Task: estimate the GW (G₀W₀@PBEsol) result for ordered Ga<sub>0.6</sub>Al<sub>0.4</sub>As<sub>0.6</sub>P<sub>0.4</sub> (Cm) ([001]–[010] shear strain: +1.5%).
Answer: theoretical energy band gap 1.83 eV

Task: estimate the DFT-LDA result for CaAl<sub>2</sub>O<sub>4</sub> (monocalcium aluminate) (P2<sub>1</sub>/m) (biaxially strained by -1.6% in the (001) plane).
Answer: theoretical energy band gap 4.76 eV

Task: estimate the HISS result for LaRhSi<sub>3</sub> (lanthanum rhodium silicide) (Fmm2).
Answer: theoretical energy band gap 0.00 eV
When LaRhSi3 (I4mm) is measured, the band gap is 0 eV (a metal, no gap).

Task: estimate the r2SCAN meta-GGA result for La4Se5S (Pm).
Answer: theoretical energy band gap 1.24 eV